Computed values

1. tetragonal LaAg2Al2 [I4/mmm, no. 139]: PET-MAD-S 1.6 (machine-learned potential) (remark: doubtful: it relaxed to a cell whose proportions differ from the given one's by over 8%; without LO-TO splitting) highest zone-center phonon 333 cm-1
2. PuRu [Pm-3m]: PET-OMat-S (machine-learned potential) (remark: without LO-TO splitting) highest zone-center phonon 117 cm-1
3. cubic Cs2SiF6 (cesium hexafluorosilicate) [Fm-3m, no. 225]: GGA-PBEsol (remark: without LO-TO splitting) highest zone-center phonon 703 cm-1 [measured: highest zone-centre phonon = 723 cm⁻¹ (powder, infrared absorption in Nujol mull)]
4. hexagonal Y3NiIn5 [P-62m, no. 189]: HSE (remark: without LO-TO splitting) highest zone-center phonon 173 cm-1
5. Zr4TiNbN6 [Amm2]: PET-OMat-S (machine-learned potential) (remark: without LO-TO splitting) highest zone-center phonon 643 cm-1
6. cubic YRhZn4 [F-43m, no. 216]: MACE-MPA-0 (machine-learned potential) (remark: without LO-TO splitting) highest zone-center phonon 271 cm-1
7. tetragonal Sr2PtCoSi2 [P-4m2, no. 115]: GGA-PBEsol (remark: without LO-TO splitting) highest zone-center phonon 380 cm-1
8. monoclinic Ca3In2As4 [C2/m, no. 12]: GGA-PBEsol (remark: without LO-TO splitting) highest zone-center phonon 224 cm-1
9. tetragonal ordered LaCd0.5Zn0.5PO [P-4m2, no. 115]: GGA-PBEsol (remark: without LO-TO splitting) highest zone-center phonon 432 cm-1
10. monoclinic AgAlSiS4 [C2, no. 5]: PET-OMAD-S (machine-learned potential) (remark: without LO-TO splitting) highest zone-center phonon 595 cm-1
11. tetragonal W5Sb4 [I4/m, no. 87]: PET-OMAD-S (machine-learned potential) (remark: without LO-TO splitting) highest zone-center phonon 209 cm-1
12. Au7Ag2In2 [C2/m]: MACE-MPA-0 (machine-learned potential) (remark: without LO-TO splitting) highest zone-center phonon 160 cm-1